DFT results

Formula  Space group  experiment  Theory  Compression modulus [GPa]
Hf₂Ta₃N₅  R3̄m  -  MACE-MPA-0 (machine-learned potential)  318
MgTiO₃  C2/c  MgTiO3 (R-3): bulk modulus = 161 GPa (single crystal, high-pressure single-crystal X-ray diffraction)  MACE-MPA-0 (machine-learned potential)  96